Nb₄Rh (R-3m) by r2SCAN → resistivity ρ at 300 K 23.7 μΩ-cm
ScPtAgIn (F-43m) by r2SCAN → cell volume per atom 18.2 Å³/atom
SrMg₂ZnGa (I4mm) by PBEsol → density of electronic states g(E) within roughly 0.2 eV on either side of the Fermi level 0.650 states/eV per atom, elastic tensor component C11 35.65 GPa, elastic tensor component C12 50.37 GPa, elastic tensor component C13 37.56 GPa, elastic tensor component C33 55.52 GPa, elastic tensor component C44 28.71 GPa
Zr3NbSi4 (Pm) by PBEsol → computed energy gap 0.00 eV
Pb3MgSnTe5 (R3m) by r2SCAN → lowest optical phonon frequency at Γ (imaginary shown as negative) 30.73 1/cm
Ru5Al2 (R-3m) by HSE06 (remark: doubtful) → cell volume per atom 13.9 Å³/atom
Y₃MoO₆ (R-3) by PBEsol+DMFT → largest local d moment surviving at long times in the paramagnet 2.774 μB, largest equal-time local magnetic moment of any d shell 2.940 μB
V₃In (Pm-3n) by r2SCAN → density 7.343 g/cc, mean nearest-neighbour distance 2.546 Å, lattice parameter a 4.947 Å, average distance from the V site to its 14 nearest neighbors 2.874 Å
Mg₃MoP₄ (Pmn2₁) by PBEsol+DMFT → largest local d moment surviving at long times in the paramagnet 0.071 μB, largest equal-time local magnetic moment of any d shell 1.751 μB
AlB₂P₂As (I-4m2), +1% biaxial strain in the (001) plane by r2SCAN-L → cell volume per atom 15.3 Å³/atom
RuTi (R-3m) by BEEF-vdW → computed energy gap 0.00 eV [experimental value: RuTi (B2, Pm-3m): band gap 0 eV (a metal, no gap)]
YNb₂B₆ (P6/mmm) by PBEsol → enthalpy of formation -0.77 eV/atom
SiSe2 (I-42d) by r2SCAN → lattice parameter a 5.887 Å, cell parameter along the c axis 9.150 Å, density 3.897 g/cc, mean nearest-neighbour distance 2.289 Å, min. Se–1NN distance 2.289 Å, distance from selenium to the furthest atom in its first coordination sphere 2.289 Å [experimental value: SiSe2 (Ibam): density 3.65 g/cm³]
SrCaAuP (F-43m) by N12 → enthalpy of formation -0.72 eV/atom
Ti6In2N (Fm-3m) by HSE06 → density of electronic states g(E) within roughly 0.2 eV on either side of the Fermi level 1.018 states/eV per atom
L12 NbRu₃, -2.4% biaxial strain in the (111) plane by r2SCAN (remark: without LO-TO splitting) → top zone-centre optical mode 235 1/cm
Be2ZnCdSe4 (Pc) by MACE-MPA-0 (machine-learned potential) → G_Hill 29.87 GPa, Young's modulus (Voigt–Reuss–Hill average) 77.13 GPa, ω_max(Γ) of the simulation cell 491.9 1/cm, mixing enthalpy with respect to Pna21 BeZnSe₂ and Pna21 BeCdSe₂ 4.943 meV per atom, Poisson's ratio from the Hill-averaged bulk and shear moduli 0.291, polycrystalline longitudinal sound velocity 4.553 km/s
CsPN2 (Fd-3m) by WC → computed minimum vertical band gap 2.744 eV
YNbN2 (P63/mmc) by r2SCAN+SOC (remark: doubtful: the gap is so narrow that the bands may be crossed or inverted) → computed energy gap 0.07 eV
NiWO₄ (P2/c) by HSE06 (remark: not the ground state) → computed energy gap 3.61 eV [experimental value: optical gap 3.0 eV (from a Tauc plot that assumes an indirect gap, at room temperature, by optical absorption, on a platelet of compacted powder)]
AuGaSe₂ (P4₂/m) by TPSS → computed minimum vertical band gap 2.954 eV
TiPtS₂Se₂ (P-3m1), at 6 GPa by GFN1-xTB (tight binding) (remark: doubtful: it relaxed to a cell whose proportions differ from the given one's by over 8%) → lowest optical phonon frequency at Γ (imaginary shown as negative) 45.40 1/cm
SrMg₂PtSn (Fmm2) by N12 → cell volume per atom 24.0 Å³/atom
TaNb₃Ni₂ (Fmm2) by PBEsol → θ_D from elastic constants 351.0 K